Computed values

* caesium nitrate in Pmmn: r2SCAN+D3(BJ) minimum optical phonon frequency ω_min at the Γ point (imaginary modes negative) 44.32 cm-1, direction-averaged optical dielectric constant 2.441, direction-averaged n(0) 1.562 [lab value: CsNO3 (hexagonal, P31): refractive index 1.55]
* tungsten titanium nitride (WTiN) in P2/m, cell parameters taken from WMoN: hybrid DFT (HSE06) computed band-gap energy 0.00 eV
* cesium silver chloride (Cs2AgCl) in R3m: DFT (PBEsol) minimum optical phonon frequency ω_min at the Γ point (imaginary modes negative) 41.67 cm-1, direction-averaged optical dielectric constant 3.791, direction-averaged n(0) 1.947
* ordered In0.25Ga0.5Al0.25As0.25P0.75 in Cm: DFT (r2SCAN) direction-averaged optical dielectric constant 9.329, direction-averaged n(0) 3.054
* ScTa5 intermetallic in Cmmm: PET-MAD-S 1.6 (machine-learned potential) minimum optical phonon frequency ω_min at the Γ point (imaginary modes negative) 63.94 cm-1
* calcium zirconium niobium boride (CaZrNb2B8) in Immm: hybrid DFT (HSE06) computed band-gap energy 0.00 eV
* ordered Cs0.5Rb2.5Au2I in C2: DFT (PBEsol) bulk modulus B_0 11 GPa
* ordered PtSe1.2Te0.8 in P3m1, under an applied pressure of 0.5 GPa: DFT (r2SCAN) density of states within about 0.4 eV of the Fermi energy 0.306 states/eV per atom
* TiRhAu intermetallic in C2/c: DFT (r2SCAN) minimum optical phonon frequency ω_min at the Γ point (imaginary modes negative) 65.44 cm-1
* ruthenium monosilicide in Pnma: DFT (PBEsol) calculated density 8.070 g cm⁻³, mean nearest-neighbour distance 2.436 angstrom, lattice constant a 5.739 angstrom, cell parameter along the b axis 2.933 angstrom, length of lattice vector c 6.315 angstrom, average distance from the Ru site to its 10 nearest neighbors 2.632 angstrom [lab value: RuSi (cubic): density 8.246 g/cm³]
* InSb3SeTe5 in Pm: vdW-DF3-opt2 average volume per atom 31.2 Å³/atom
* MoPt2 intermetallic in Immm, -3% [010] uniaxial strain, lateral dimensions fixed: MEAM (force field) strain-induced change in total energy 15.30 meV atom⁻¹, stress along the uniaxial loading direction (positive for tension) -11.44 GPa
* Pb2GeSi5 in P3m1: DFT (PBEsol) density of states within about 0.2 eV of the Fermi energy 0.163 states/eV per atom, polycrystalline shear modulus in the Voigt-Reuss-Hill approximation 32.28 GPa, E_VRH 82.54 GPa, C11 103.8 GPa, C12 46.30 GPa, C13 31.54 GPa
* MgCu2SnSe4 in I-4: DFT (r2SCAN) (remark: without LO-TO splitting) highest phonon wavenumber at q = 0 (without LO–TO splitting) 284 cm-1
* CaTiO3 in R-3: RS-DDH computed band-gap energy 6.02 eV [lab value: CaTiO3 (orthorhombic perovskite, Pnma): band gap 3.5 eV]
* Ge4PbC3 in P3m1, cell parameters taken from Ge4SnC3: GFN1-xTB (tight binding) minimum optical phonon frequency ω_min at the Γ point (imaginary modes negative) 37.53 cm-1
* Be2CdS2Se in Cmc21: DFT (PBEsol) formation enthalpy -0.86 eV atom⁻¹
* CoPt2Pd intermetallic in P4/mmm: PET-OMat-S (machine-learned potential) minimum optical phonon frequency ω_min at the Γ point (imaginary modes negative) 79.74 cm-1
* Cu4Ni intermetallic in C2/m, cell parameters taken from Cu4Al: hybrid DFT (HSE06) computed band-gap energy 0.00 eV [lab value: unstrained Cu0.8Ni0.2 (alloy): band gap 0 eV (metallic, no gap)]
* cesium gold zinc telluride (CsAuZnTe2) in Cmme: SevenNet-0 (machine-learned potential) bulk modulus B_0 15 GPa
* Lu2O3 in C2/m: DFT (r2SCAN) avg. 1NN shell distance (Lu site) 2.229 angstrom
* V3Rh5 intermetallic in Amm2: DFT (PBEsol) average volume per atom 13.2 Å³/atom
* weberite-type La3TaO7 in Cmcm: DFT (PBEsol) (remark: without LO-TO splitting) highest phonon wavenumber at q = 0 (without LO–TO splitting) 841 cm-1
* B3As2N in Cmc21: DD-PBE0 computed band-gap energy 2.33 eV
* K2Ba2BiSb in P-4m2, 1 + 1 superlattice: DFT (PBEsol) electron band mass 0.21 mₑ
* Cs4KCuO2Te in P4/mmm: MACE-MPA-0+D3(BJ) (machine-learned potential) polycrystalline shear modulus in the Voigt-Reuss-Hill approximation 10.55 GPa, E_VRH 27.51 GPa, C11 39.24 GPa, C12 11.74 GPa, C13 14.42 GPa, C33 53.43 GPa
* LuInGa intermetallic in P-6m2: hybrid DFT (HSE06) transverse acoustic velocity v_T in polycrystalline form 1.850 km s⁻¹, θ_D from elastic constants 219.9 K
* tantalum tungsten vanadium germanide (TaWV2Ge2) in P4mm: DFT (LDA) average volume per atom 14.2 Å³/atom
* B1 aluminium nitride, (001) in-plane biaxial strain of +2.4%: r2SCANh computed band-gap energy 5.62 eV [lab value: unstrained AlN (wurtzite, P63mc): band gap 6.28 eV (300 K)]
* CsNa2CuO2 in I4/mmm: optB88-vdW electron band mass 0.54 mₑ
* Tl2HfCl2Br4 in C2/m: MVS directional harmonic mean hole mass ⟨1/m_h*⟩⁻¹ 0.845 mₑ
* rock-salt zinc monoselenide: DFT (r2SCAN) (remark: without LO-TO splitting) highest phonon wavenumber at q = 0 (without LO–TO splitting) 52 cm-1 [lab value: ZnSe (zinc blende, F-43m): highest zone-centre phonon 205 cm⁻¹ (powder, 300 K, Raman scattering)]